Calculated properties

Compound	Space group	System	experimental value	Functional	Remark	Calculated band gap [eV]
AlBN2	R3m	-	-	evGW0@r²SCAN	-	4.39
Ba2CaNbO6	C2/m	-	-	HISS	-	0.00
Ti2WCu	P4/mmm	-	-	HSE06	-	0.00
Nb2Fe	P-3m1	at the lattice parameters of Nb2Ru	-	HSE06	-	0.00
LaInS2	P63/mmc	-	-	mBJ	-	1.76
Ti4CO	P2/m	at the lattice parameters of Zr4CO	-	HSEsol	-	0.00
Pd2CuIn	P4/mmm	-	-	SCAN	-	0.00
cubic barium zirconium oxide	-	ε_[001] = +2%, uniaxial	unstrained BaZrO3 (cubic perovskite, Pm-3m): band gap = 5.3 eV	LDA	-	3.01
Ti3Sn	Pm-3m	+1% [111] uniaxial strain, lateral dimensions fixed	-	WC	-	0.00
CaSnO3	C2/m	-	CaSnO3 (Pnma): band gap = 4.6 eV (powder, diffuse reflectance)	HSE06	-	4.01
BaZn2InSn	I-4m2	-	-	r²SCAN	-	0.00
wurtzite zinc monoxide	-	+1% [1-100] uniaxial strain, lateral dimensions fixed	unstrained ZnO (P63mc): band gap = 3.2 eV (300 K)	HSE06	-	2.33
15R-zinc monosulfide	R3m	-	ZnS (phase not stated): band gap = 3.8 eV (298 K)	HSE06	doubtful: a label or description may not fit the structure that was computed	3.43
Li3Tl	Fm-3m	P = 4.5 GPa	-	SCAN	-	0.00
scandium orthovanadate	P2/c	-	ScVO4 (I41/amd): optical gap = 3.49 eV (77 K, lowest band of the luminescence excitation spectrum)	HSE06	-	3.39
Ba2Mn2FeCoP4	C222	-	-	HLE17	-	0.00
Lu3ScC2Cl4	Pm	-	-	HSE06+D3(BJ)	-	1.61
Sr2HfSnO6	C2/m	-	-	PBEsol0	-	6.52
Sn2Y2Cu2As3P	Cm	-	-	HSE06	-	0.00
Li5In4	P-3m1	-	-	HSE06	-	0.00
FeC2N2S2	P-1	-	FeC2N2S2 (C2/m): band gap = 3.2 eV (powder, diffuse reflectance)	LDA	-	0.00
NiCu3	Pm-3m	at the lattice parameters of NiPt3	unstrained Cu0.75Ni0.25 (alloy, Fm-3m): band gap = 0 eV (metallic, no gap)	GGA-PBEsol	-	0.00
gamma-trisilicon tetranitride	-	-	band gap = 5.05 eV	LDA	-	3.32
infinite-layer SrCuO2	P4/mmm	+2.25% uniaxial strain along [100], other dimensions held	unstrained SrCuO2 (Cmcm): band gap = 1.42 eV (single crystal, 300 K, polarized absorption)	WC	-	0.00